Q: What does PBE0 give for VAg₂I₃O₁₁ (space group Pbca)?
A: The energy of formation is -0.63 eV/atom.

Measurements on InBiBa2S5 (Cmc21) find a = 4.253, b = 18.252, c = 12.685 Å (293 K, diffraction, on the paper's own axes).
Task: estimate the DFT (PBEsol) result for InBiBa₂S₅ (space group Cmc2₁).
Answer: lattice constant a 4.146 Å, lattice constant b 18.164 Å and lattice constant c 12.661 Å

Experiment gives NiO (Fm-3m) an ordered moment of 2 μB (for Ni, bulk).
Task: estimate the DFT (PBEsol) result for NiO (space group Fm-3m).
Answer: spin moment of Ni 1.29 μB

Q: What does AM05 give for hexagonal CrH (space group P6₃/mmc)?
A: The volume is 6.5 Å³/atom.